Sn2AsBr in #38, +1.5% strain applied along the [100] axis by DFT-LDA (remark: doubtful) → average DOS within approximately ±0.2 eV of the Fermi level 0.114 states/eV per atom
ScInAsCl in #160, under an applied pressure of 8 GPa by DFT-LDA → calculated Eg (direct) 0.987 eV
SnNi2Sc2Te in #160, under an applied pressure of 6 GPa by DFT (PBEsol) → relative volume variation -4.880 %
Mn3SrGe4O12 in #204 by PBE+U → net magnetization 0.2 μ_B/atom
zinc-blende InP in F-43m by DFT (PBEsol) → atomic volume 25 Å³ per atom [measured: volume = 25.41 Å³/atom (diffraction)]
Ge2Hf3C3Sn2 in #160 by DFT-LDA → density ρ 8.574 g/cm^3, mean nearest-neighbour distance 2.281 Å, a 3.473 Å, cell length c 53.08 Å, mean first-shell distance at the Hf site 2.120 Å
Ga5P4As in #119 by WC → hole conductivity effective mass (directional harmonic mean) 0.180 m_0
Sn3CuO4 in #99, under biaxial strain of +2% in the (001) plane by r2SCAN+rVV10 → a 3.879 Å, cell length c 8.807 Å, density ρ 6.062 g/cm^3, mean nearest-neighbour distance 2.137 Å, shortest Cu nearest-neighbour distance 1.964 Å, distance from copper to the furthest atom in its first coordination sphere 1.964 Å